Calculated properties

rigid-ion Morse (force field) gives Ba₂ZrTiO₆ (space group P4/mmm, no. 123) (under 5 GPa pressure) a volume of 13.5 Å³ per atom.

Experimentally, unstrained CuInTe2 (I-42d) has a volume of 29.33 Å³/atom (diffraction). optB88-vdW gives CuInTe₂ (space group R3m, no. 160) (ε_biax = +1.6% in the (0001) plane) a volume of 31.7 Å³ per atom.

PET-OMat-S (machine-learned potential) gives V₂Ir₃Cu₃ (space group P4̄m2, no. 115) (under 10 GPa pressure) a volume of 12.7 Å³ per atom.

PBE+D3(BJ) gives ScB₂As₃ (space group P3̄m1, no. 164) (under 4.5 GPa pressure) a volume of 14.8 Å³ per atom.

MACE-MPA-0+D3(BJ) (machine-learned potential) predicts that Rh₂O₃ (space group R3̄c, no. 167) (ε_biax = +0.75% in the (101̄0) plane) has a volume of 10.8 Å³ per atom.

MACE-MPA-0 (machine-learned potential) gives GeSb2Te4 (space group I-4m2) a volume of 32.1 Å³ per atom.

When K2Se (Fm-3m) is measured, the volume is 37.69 Å³/atom (diffraction). r2SCAN predicts that antifluorite K₂Se has a volume of 37.8 Å³ per atom.

PBEsol gives VTaO4 (space group P-4m2) a volume of 9.8 Å³ per atom.

SevenNet-l3i5 (machine-learned potential) gives Ta₃V₃C₂N (space group P3, no. 143) a volume of 12.4 Å³ per atom.

PBE+D3(BJ) predicts that AlBN₂ (space group P3̄m1, no. 164) has a volume of 12.2 Å³ per atom.

As measured, KSbO3 (R-3) has a volume of 15.11 Å³/atom (diffraction). PBEsol predicts that KSbO₃ (space group Fd3̄m, no. 227) has a volume of 14.4 Å³ per atom.

PBE predicts that Fe₇Co (space group Im3̄m, no. 229) (uniaxial strain ε = -1% along [110]) has a volume of 11.4 Å³ per atom.

PBE predicts that NiZnInAs (space group P3m1, no. 156) has a volume of 18.1 Å³ per atom.

PET-OMat-S (machine-learned potential) gives ZrPtCo₂Si₄ (space group Pm, no. 6) (under 8 GPa pressure) a volume of 13.4 Å³ per atom.

PBEsol gives Ni₂SbBr (space group P6̄m2, no. 187) a volume of 17.1 Å³ per atom.

As measured, VMoO5 (P4/n) has a volume of 13.30 Å³/atom (diffraction). PBEsol predicts that VMoO5 (space group I4mm) has a volume of 16.3 Å³ per atom.

PET-OMat-S (machine-learned potential) predicts that PtSiCSn (space group P3m1, no. 156) has a volume of 16.8 Å³ per atom.

SevenNet-l3i5 (machine-learned potential) gives TiV₃O₈ (space group C2/m, no. 12) a volume of 10.4 Å³ per atom.

PBEsol predicts that CoCu (space group Cmmm, no. 65) has a volume of 11.0 Å³ per atom.

PW91 predicts that YScN2 (space group C2/m) (-0.8% uniaxial strain along [100]) has a volume of 13.1 Å³ per atom.

PBEsol gives AlP (space group P6₃/mmc, no. 194) a volume of 19.5 Å³ per atom.

Measurements on Zr (Im-3m) find a volume of 23.72 Å³/atom (diffraction). PBEsol gives fcc Zr a volume of 22.2 Å³ per atom.

PBEsol gives Ta2Al3C4 (space group P63/mmc) (at 7.5 GPa) a volume of 10.7 Å³ per atom.

WC predicts that Heusler ZrCu2Al (space group Fm-3m) has a volume of 14.8 Å³ per atom.